| crystal | space group | system | method | result | measured |
|---|---|---|---|---|---|
| TiMoSe4 | P-6m2 | +1% uniaxial strain along [0001] | PBE+D3(BJ) | unit-cell edge length a 3.352 angstrom; lattice parameter c 12.59 angstrom; density ρ 6.227 g/cm^3; mean nearest-neighbor separation 2.540 angstrom; distance from titanium to the closest atom in its first coordination shell 2.539 angstrom; maximum distance from Ti to its first-shell neighbors 2.539 angstrom | - |
| Mg2SSe | P-4m2 | - | RPBE | calculated Eg 2.95 eV | - |
| Zn2HfSnO6 | P21/c, monoclinic | +3% biaxial strain parallel to (010) | PBEsol | hole effective mass (harmonic mean over directions) 1.331 m₀; E_strained − E_unstrained 18.62 meV/atom; half-trace of the in-plane stress tensor (compression negative) 8.901 GPa | - |
| Mg2Pb | Fm-3m | -0.75% biaxial strain in the (001) plane | EAM (force field) | mean atomic volume 30.7 Å³ per atom | unstrained Mg2Pb (Fm-3m): volume 26.38 Å³/atom (293 K, diffraction) |
| In8Te3Se3S2 | P3m1 | +3% shear strain between [1-100] and [0001] | PET-OMAD-S+D3(BJ) (machine-learned potential) | E_strained − E_unstrained 0.768 meV/atom; τ_shear 0.298 GPa | - |
| Ca2AuAs | Fm-3m, cubic | - | PBEsol | lowest zone-center optical phonon frequency (negative if imaginary) 64.24 1/cm | - |
| GaSbBr6 | - | atomically thin sheet, biaxially strained in plane by +1.5% | HSE06@PBE | calculated Eg 3.01 eV | - |
| ordered Cd0.5Hg0.5I2 | P-4m2, tetragonal | -2.25% biaxial strain parallel to (001) | PBE+D3(BJ) | relative change in the (001) interplanar spacing 3.045 % | - |
| ordered W0.5Mo0.5N | Pmm2, orthorhombic | - | MACE-MPA-0 (machine-learned potential) | G_VRH 210.1 GPa; Young's modulus E in the Hill approximation 543.6 GPa; VRH Poisson's ratio 0.294; longitudinal wave velocity of the polycrystalline aggregate 7.451 km/s; transverse acoustic velocity vT in polycrystalline form 4.027 km/s; elastic Debye temperature θD 624.0 K | - |
| MgCdZn2O4 | P3m1, trigonal | - | MACE-MPA-0 (machine-learned potential) | formation energy -1.74 eV per atom | - |
| wurtzite boron nitride | - | - | GW (G₀W₀@LDA) | calculated Eg 6.99 eV | BN (hexagonal, P63/mmc): band gap 6.4 eV (approximate) |
| Mn3CoB4 | Pm, monoclinic | - | r²SCAN | total magnetic moment per atom 0.81 μB per atom | - |